[DFT (r2SCAN)] Sr-Ir-Zn compound SrIr2Zn2 [#139]: principal EFG component Vzz at the Ir site = 10.3 ×10²¹ V/m², ηQ(Ir) = 0.00
[DFT (r2SCAN)] Li4Au2InAl [P-4m2], 197Au Mössbauer spectrum: QS(Au) = 0.42 mm/s, principal EFG component Vzz at the Au site = 3.64 ×10²¹ V/m², ηQ(Au) = 0.78
[r2SCAN+rVV10] CH3CsN2O [#19]: single-axis rms displacement u_rms (Cs, 298 K) = 0.161 Å, single-axis rms displacement u_rms (C, 298 K) = 0.135 Å, single-axis rms displacement u_rms (O, 298 K) = 0.165 Å, single-axis rms displacement u_rms (N, 298 K) = 0.163 Å, single-axis rms displacement u_rms (H, 298 K) = 0.192 Å
[DFT (r2SCAN)] manganese arsenide (Mn3As) [#139]: formation enthalpy = -0.2 eV/atom
[r2SCAN + SOC] W3MoSe4S4 [P3m1], electrons (remark: The undoped crystal's own electrons and holes change the coefficient by 10 μV/K or more up to 10¹⁸ per cm³ at 900 K, and the second set's often at heavier doping and lower temperature too. Those values hang on the gap, and on giving electrons and holes the same relaxation time. r2SCAN usually makes a gap too narrow. HSE06 gives these bands a gap of 0.95 eV): highest power factor normalised by the relaxation time at 300 K = 8.6 ×10¹⁰ W/(m K² s), highest power factor normalised by the relaxation time at 600 K = 24 ×10¹⁰ W/(m K² s), highest power factor normalised by the relaxation time at 900 K = 43 ×10¹⁰ W/(m K² s)
[r2SCAN+rVV10] Fr2Au2P2Se6 [#12], 197Au Mössbauer spectrum: QS(Au) = -5.22 mm/s, principal EFG component Vzz at the Au site = -49.1 ×10²¹ V/m², ηQ(Au) = 0.11
[DFT (r2SCAN)] Zr-Ir-Au-Al compound Zr3Ir2AuAl3 [#189]: principal EFG component Vzz at the Ir site = 46.1 ×10²¹ V/m², ηQ(Ir) = 0.00
[r2SCAN+U] PbEu(OH)2Br2 [Cm]: Curie point = 1.1 K, magnon bandwidth W = 0.19 meV, spin-wave stiffness coefficient = 0.58 meV Å², magnetic exchange stiffness (Aex) = 0.01 pJ/m
[r2SCAN with HSE06 band edges] DyOF [R-3m], Dy vacancy: number of unpaired spins in the -1 charge state (4f electrons not counted) = 0.00
[r2SCAN with HSE06's shift] melt-quenched amorphous Se69Te24Ge7: calculated optical band gap (Tauc) = 1.243 eV
[DFT (r2SCAN)] cesium osmium oxide (Cs4OsO4) [#87]: principal EFG component Vzz at the Os site = 29.2 ×10²¹ V/m², ηQ(Os) = 0.00
[r2SCAN + SOC] Sc-Co-Ni compound Sc4CoNi2 [#166]: orbital moment per Co atom for M ∥ [0.50 1 0.29] = 0.037 Bohr magnetons, orbital moment per Ni atom for M ∥ [0.50 1 0.29] = 0.004 Bohr magnetons, cobalt orbital moment m_orb for S ∥ a = 0.038 Bohr magnetons
[r2SCAN+rVV10] BaPtBi3 [Pmn21]: principal EFG component Vzz at the Pt site = -6.92 ×10²¹ V/m², ηQ(Pt) = 0.25
[DFT (r2SCAN)] lithium platinum hydride (Li2PtH2) [#71]: fraction of daylight transmitted by a 10-nm-thick film = 61 %
[r2SCAN+rVV10] calcium silver fluoride (CaAg2F6) [#2]: electron effective mass at 16° from [11−1] = 21 m₀, electron effective mass at 20° from the normal to the bc plane = 30 m₀
[G0W0 and the Wannier-Mott model, for the lowest exciton, which may be dark or indirect] chalcopyrite CuInS2, at the r2SCAN geometry (remark: with the binding by the Wannier–Mott model): calculated optical band gap energy = 0.99 eV; vs measured: band gap 1.55 eV (chalcopyrite)
[DFT (r2SCAN)] Ba-Ir-Ga compound BaIrGa3 [#2], 193Ir Mössbauer spectrum: QS(Ir) = 2.53 mm/s, principal EFG component Vzz at the Ir site = 16.2 ×10²¹ V/m², ηQ(Ir) = 0.29
[r2SCAN+rVV10] cubic LaZn(111)/orthorhombic W2C(010): interfacial work of separation = 3.71 J/m2, minimum atom–atom distance between film and substrate = 2.14 Å, Φ(film) − Φ(substrate) = -1.00 eV
[r2SCAN + SOC] manganese gallium germanide (MnGaGe) [#139]: magnetocrystalline anisotropy constant = -0.57 MJ/m³, anisotropy energy E_ani = -0.17 meV per magnetic atom
[r2SCAN+U] CuNi2TeO6 [#1]: rms displacement of Cu along the a axis at 298 K = 0.069 Å, rms vibrational amplitude of Cu in the b direction at 298 K = 0.069 Å, rms displacement of Cu along c at 298 K = 0.070 Å, rms displacement of Ni along the a axis at 298 K = 0.065 Å, rms vibrational amplitude of Ni in the b direction at 298 K = 0.065 Å, rms displacement of Ni along c at 298 K = 0.067 Å
[revTPSS] Cs2AgSbCl6 double perovskite [Fm-3m]: V/N = 31 Å^3/atom; vs measured: volume 30.32 Å³/atom (213 K, diffraction)
[DFT (r2SCAN)] Sr-Rh-Au compound Sr12RhAu6 [#148]: principal EFG component Vzz at the Au site = -11.6 ×10²¹ V/m², ηQ(Au) = 0.68, absolute value of eQV_zz/h at the gold nucleus = 153 MHz, highest-frequency Au NQR line = 82.4 MHz
[DFT (r2SCAN)] lanthanum silver silicide (La2AgSi2) [#12]: V/N = 25 Å^3/atom
[r2SCAN+rVV10] Ba-Au compound Ba2Au [#12]: product of resistivity and electron mean free path along the least favourable axis = 69.5 ×10⁻¹⁶ Ω m²